Simulation summary

monoclinic InGaAlSbAs$_{2}$ (Pm) by DFT-r2SCAN -> volume 26.7 Å³/atom
orthorhombic Na$_{2}$SiO$_{3}$ (Cmc2$_{1}$) by MACE-MPA-0 (machine-learned potential) -> volume 13.4 Å³/atom [measured: volume = 12.58 Å³/atom (diffraction)]
tetragonal barium copper arsenide BaCu$_{2}$As$_{2}$ (I4/mmm) by DFT-r2SCAN -> volume 20.8 Å³/atom
rhombohedral RbAgC$_{2}$N$_{2}$ (R$\bar{3}$) by PET-OMat-S (machine-learned potential) -> volume 27.8 Å³/atom
tetragonal ZrSiO$_{4}$ (I4$_{1}$/amd) by SevenNet-l3i5 (machine-learned potential) -> volume 11.3 Å³/atom [measured: volume = 10.97 Å³/atom (diffraction)]
Al5P3As2 (Imm2) by DFT-PBEsol -> volume 21.4 Å³/atom
trigonal CdZn$_{2}$SeTe$_{2}$ (P3m1) by PET-MAD-S 1.6 (machine-learned potential) -> volume 28.6 Å³/atom
cubic Fe (Fm$\bar{3}$m) by DFT (LDA) (remark: doubtful) -> volume 9.6 Å³/atom [measured: volume = 11.58 Å³/atom (diffraction)]
Bi2Sb2STeSe4 (Pm) by PBE+D3(BJ) -> volume 27.8 Å³/atom
monoclinic SbNbSe$_{4}$ (P2/m) by PBE+D3(BJ) -> volume 24.0 Å³/atom
monoclinic Ge$_{2}$Sb$_{2}$Te$_{5}$ (Cm) by DFT-PBEsol -> volume 29.9 Å³/atom
orthorhombic AuGa intermetallic (Pnma) by PET-MAD-S 1.6 (machine-learned potential) -> volume 17.8 Å³/atom [measured: volume = 17.14 Å³/atom (diffraction)]
rhombohedral aluminum sulfide Al$_{2}$S$_{3}$ (R$\bar{3}$c) by DFT (LDA) -> volume 16.9 Å³/atom
monoclinic SnSi$_{2}$S$_{6}$ (C2) by MACE-MPA-0 (machine-learned potential) -> volume 24.5 Å³/atom
orthorhombic V$_{2}$SeS (Pmmn) by DFT-PBEsol -> volume 14.2 Å³/atom
tetragonal SiGe$_{3}$ (P$\bar{4}$m2) by DFT-r2SCAN -> volume 22.2 Å³/atom